Simulation summary

| crystal | space group | theory | remark | result | lab value |
|---|---|---|---|---|---|
| Mn2NiPt8 | C2/m, No. 12 | r2SCAN meta-GGA | - | d_NN(Mn–Pt) 2.69 Å; minimum Pt–Pt interatomic distance 2.70 Å; d_NN(Ni–Pt) 2.71 Å | - |
| Mg3VCl8 | R-3m, No. 166 | HSE06 hybrid DFT | - | largest magnitude of the magnetisation integrated over one V-centred atomic sphere 2.50 Bohr magnetons | - |
| Ti8C4ON3 | R-3m, No. 166 | r2SCAN meta-GGA | - | imaginary part of the interband dielectric function at 3 eV 9.3; imaginary part of the interband dielectric function at 5 eV 9.3 | - |
| Ca5Pd4Au | P4/mmm, No. 123 | r2SCAN meta-GGA | - | shear modulus G 25.8 GPa; Young's modulus of elasticity 67.7 GPa; Poisson's ratio 0.31; mass density 6.24 g/cm3; hydrostatic bulk modulus 60.0 GPa; elastic anisotropy index Aᵁ 0.02 | - |
| Ag2GeF8 | C2/m, No. 12 | r2SCAN+rVV10 | - | magnetization M 0.00 μB per atom | - |
| La3Al | Pm-3m, No. 221 | r2SCAN meta-GGA | metallic, and in good metals electrons carry most of the heat | Wiedemann–Franz electronic thermal conductivity at room temperature 4.5 W/(m·K); Pugh's ratio B/G 2.07; speed of sound (longitudinal) 3.30 km/s; speed of sound (transverse waves) 1.79 km/s; average acoustic velocity 1.99 km/s; Debye temperature θ_D 189 K; amorphous limit of the lattice thermal conductivity 0.39 W/(m·K) | Debye temperature 160 K (single crystal, calorimetric, T^3 term of the low-temperature heat capacity in 5 T) |
| Co2NiIr2 | P-1 | r2SCAN meta-GGA | - | magnetization M 1.09 μB per atom | - |
| W2AlGe3 | P4mm | r2SCAN meta-GGA | - | W 5d PDOS at E_F (states/eV/W atom) 0.83; Al 3p PDOS at E_F (states/eV/Al atom) 0.078; Ge 4s PDOS at E_F (states/eV/Ge atom) 0.010; Ge 4p PDOS at E_F (states/eV/Ge atom) 0.062 | - |
| Rb2Gd4Cu4S9 | C2/m | r2SCAN meta-GGA | - | electron effective mass along b 0.38 m₀; effective mass of electrons along the crystallographic a axis 1.2 m₀ | - |
| MnFe3Al | P21/c | r2SCAN meta-GGA | - | C11 224 GPa; C12 80.6 GPa; C13 67.2 GPa; C22 240 GPa; C23 32.6 GPa; C33 286 GPa | - |
| Sr2FeTeO6 | P-1, No. 2 | r2SCAN+U | - | size of the spin moment per iron atom with spin-orbit interaction included 3.40 Bohr magnetons | - |
| Sc5PdIn4 | P4/mmm, No. 123 | r2SCAN meta-GGA | - | magnetisation μ_0M 0.017 T; spin polarization at the Fermi level 3 % | - |
| ZrMoO5 | C2/c, No. 15 | r2SCAN + spin-orbit coupling | - | r²SCAN bandgap including SOC 2.49 eV | - |
| KBa2AcF8 | I-4m2, No. 119 | r2SCAN meta-GGA | - | zz component of the F electric-field-gradient tensor in its principal axis system 0.98 ×10²¹ V/m²; EFG asymmetry parameter η at the F site 0.46 | - |
| Ba3AsP | P21/c, No. 14 | r2SCAN+rVV10 shifted to the HSE06 gap | - | long-wavelength refractive index 2.91; high-frequency dielectric constant ε_∞ 8.46; index of refraction at 589 nm 3.49; long-wavelength birefringence 0.088; Δn(589 nm) 0.668; direct absorption onset at α = 1 μm⁻¹ 1.21 eV | - |
| Ba3In2Sn7 | R-3m, No. 166 | r2SCAN meta-GGA | - | mean net atomic charge of Ba from Bader analysis 1.22 e; mean net atomic charge of In from Bader analysis -0.05 e; mean net atomic charge of Sn from Bader analysis -0.51 e | - |